Computed values

With PET-MAD-S 1.6 (machine-learned potential), we obtain for PbSnTe<sub>2</sub> (P4/mmm, No. 123) a cell volume per atom of 33.9 Å3/atom.
With r²SCAN, we obtain for Ba<sub>2</sub>ZrTiO<sub>6</sub> (Fm-3m, No. 225) (+1.5% uniaxial deformation along [110]) a cell volume per atom of 13.8 Å3/atom.
With GGA-PBE, we obtain for Al (Im-3m) a cell volume per atom of 16.9 Å3/atom. When Al (Fm-3m) is measured, the volume is 16.41 Å³/atom (diffraction).
With PET-OMat-S (machine-learned potential), we obtain for Ru11Pt (Pmm2) (+1.5% uniaxial strain along [100]) a cell volume per atom of 14.0 Å3/atom.
Calculations on As<sub>2</sub>TaNb<sub>3</sub>Ge<sub>4</sub>Sb<sub>2</sub> (I4mm, No. 107) with WC yield a cell volume per atom of 18.1 Å3/atom.
With GGA-PBEsol, we obtain for bcc iron (under biaxial strain of +3% in the (001) plane) a cell volume per atom of 11.3 Å3/atom. As measured, unstrained Fe (Im-3m) has a volume of 11.70 Å³/atom (8 K, diffraction).
Calculations on In<sub>3</sub>GaP<sub>2</sub>As<sub>2</sub> (Cm, No. 8) (under biaxial strain of +0.8% in the (010) plane) with GGA-PBE yield a cell volume per atom of 26.8 Å3/atom.
Calculations on C40 tungsten disilicide with GGA-PBE yield a cell volume per atom of 13.7 Å3/atom. In experiments on WSi2 (I4/mmm), the volume is 13.48 Å³/atom (diffraction).
Calculations on CSi<sub>7</sub> (Pm, No. 6) (-1.5% uniaxial deformation along [100]) with MACE-MPA-0 (machine-learned potential) yield a cell volume per atom of 17.5 Å3/atom.
With DFT-LDA, we obtain for BaCaSn<sub>2</sub>O<sub>6</sub> (P4/mmm, No. 123) (under biaxial strain of -1.6% in the (001) plane) a cell volume per atom of 12.9 Å3/atom.
Calculations on trigonal Te (P3221) (-0.5% uniaxial strain along [1-100]) with SevenNet-0+D3(BJ) (machine-learned potential) (remark: doubtful: this method may have relaxed the cell to another structure than the given one) yield a cell volume per atom of 31.0 Å3/atom. Experiment gives unstrained Te (P3121) a volume of 34.00 Å³/atom (diffraction).
Calculations on SrCaCo<sub>2</sub>O<sub>5</sub> (Pmmm, No. 47) (under biaxial strain of -2.4% in the (001) plane) with GGA-PBEsol yield a cell volume per atom of 11.2 Å3/atom.
Calculations on β-HfMo2O8 (C2/c) (+1% biaxial strain in the (001) plane) with GGA-PBEsol yield a cell volume per atom of 12.9 Å3/atom.
With GGA-PBE, we obtain for VAg3 (Pm-3m) a cell volume per atom of 17.6 Å3/atom.
With rev-vdW-DF2, we obtain for PtS2 (P-3m1) a cell volume per atom of 18.6 Å3/atom. In experiments on it, the volume is 18.26 Å³/atom (diffraction).
With PET-MAD-S 1.6 (machine-learned potential), we obtain for Zr<sub>2</sub>TiN<sub>3</sub> (P2<sub>1</sub>/m, No. 11) a cell volume per atom of 11.3 Å3/atom.
Calculations on Ta<sub>3</sub>Co<sub>8</sub>Al (C2/m, No. 12) (P = 4.5 GPa) with EAM (force field) yield a cell volume per atom of 12.4 Å3/atom.
Calculations on SiSn (Imm2, No. 44) with SevenNet-0 (machine-learned potential) yield a cell volume per atom of 27.3 Å3/atom.
Calculations on La<sub>2</sub>PbGeO<sub>6</sub> (P4/mmm, No. 123) with MACE-MPA-0 (machine-learned potential) yield a cell volume per atom of 14.9 Å3/atom.
Calculations on YSc2N3 (P-3m1) with GGA-PBE yield a cell volume per atom of 12.6 Å3/atom.
With PBE+D3(BJ), we obtain for CuAlI<sub>4</sub> (P2/m, No. 10) (P = 1.5 GPa) a cell volume per atom of 28.6 Å3/atom.
With GGA-PBEsol, we obtain for Mg<sub>2</sub>GeO<sub>2</sub>S<sub>2</sub> (Cm, No. 8) (under biaxial strain of +1.2% in the (001) plane) a cell volume per atom of 15.4 Å3/atom.
With GGA-PBEsol, we obtain for nickel antimonide (P6<sub>3</sub>/mmc, No. 194) (wurtzite input cell) a cell volume per atom of 20.4 Å3/atom.
With DFT-LDA, we obtain for antimony(III) telluride (R-3m, No. 166) (P = 4 GPa) a cell volume per atom of 28.4 Å3/atom. In the lab, Sb2Te3 (R-3m) at ambient pressure shows a volume of 31.24 Å³/atom (diffraction).